## LaFe2Ge2 (space group I4/mmm)
LDA results
density of states within about 0.2 eV of the Fermi level: 0.776 states/eV per atom

## CaRu2P2 (space group I4/mmm)
PET-OMAD-S (machine-learned potential) results
volume: 15.6 Å³/atom

## TiRuNiAl (space group F-43m)
r²SCAN results
density: 7.356 g/cm³
mean distance to the nearest neighbour: 2.581 Å
lattice constant a: 5.961 Å
mean distance from the Ni site to its 8 nearest neighbours: 2.581 Å

## Cs2Li4BrCl5 (space group I-42m)
GGA-PBEsol results
mean electron effective mass: 0.41 m_e

## ScZrRuPt (space group F-43m)
LDA results
lowest optical phonon at the zone centre (negative if imaginary): 114.3 cm⁻¹

## HfSiC2 (space group Cm), at the lattice parameters of TiSiC2
r2SCAN-L results
remark: doubtful: a control may not isolate what it is meant to, or may not be quite as described
computed band gap: 0.72 eV

## BaPbSe2 (space group P63/mmc)
HSE results
computed smallest direct gap: 1.962 eV

## Ba3SrBi2O (space group Immm)
PBEsol+D3 results
transverse speed of sound in a polycrystal: 1.820 km/s
elastic Debye temperature: 186.2 K

## Sc2HfN3 (space group Immm)
GGA-PBEsol results
bulk modulus: 237 GPa

## ZrMoSe4 (space group Pmmn), at the lattice parameters of ZrMoS4
HSE results
computed band gap: 0.00 eV

## magnesium peroxide (space group Cmcm)
HSE results
computed smallest direct gap: 5.018 eV
experiment: MgO2 (Pa-3): optical gap 4.41 eV (nanostructure, UV-Vis absorption)

## TeO3 (space group Pnnm)
PET-OMat-S+D3(BJ) (machine-learned potential) results
volume: 12.0 Å³/atom
experiment: TeO3 (R-3c): volume 11.35 Å³/atom (diffraction)

## Sr2CoO2Cl2 (space group I4/mmm)
PBEsol+DMFT results
largest lasting moment of a d shell in the paramagnet: 2.855 μB
largest instantaneous moment of a d shell: 2.885 μB

## MgAgCuIn (space group F-43m)
r²SCAN results
volume: 17.3 Å³/atom

## elpasolite Cs2NaLuBr6
GGA-PBEsol results
shear modulus (Hill average): 9.73 GPa
Young's modulus (Hill average): 24.75 GPa
elastic constant C11: 37.55 GPa
elastic constant C12: 8.40 GPa
elastic constant C44: 7.38 GPa

## K3PS3 (space group R3m)
DD-r2SCANH results
computed smallest direct gap: 4.799 eV

## LaPt2Al (space group R-3m)
vdW-DF2 results
volume: 22.9 Å³/atom

## CrMoRu (space group Imma)
HSE results
volume: 13.6 Å³/atom

## Nb6BiSb (space group Pm-3)
LDA results
bulk modulus: 190 GPa

## Cs2K2Mg4SbAs3 (space group I4mm), -0.75% biaxial strain in the (001) plane
mBJ results
computed smallest direct gap: 2.189 eV

## Heusler HfPd2Sn, +1.6% equibiaxial strain in (001)
BEEF-vdW results
computed band gap: 0.00 eV

## RbKAu2SeS (space group Amm2)
TASK results
computed band gap: 3.24 eV

## Ta4Pd (space group Fmmm)
MS-PBEl results
density of states within about 0.2 eV of the Fermi level: 1.028 states/eV per atom

## ordered GaTe0.5S0.5 (space group P63mc), +1.6% equibiaxial strain in (0001)
HSE06+D3 results
remark: without LO-TO splitting
highest zone-center phonon frequency: 306 cm-1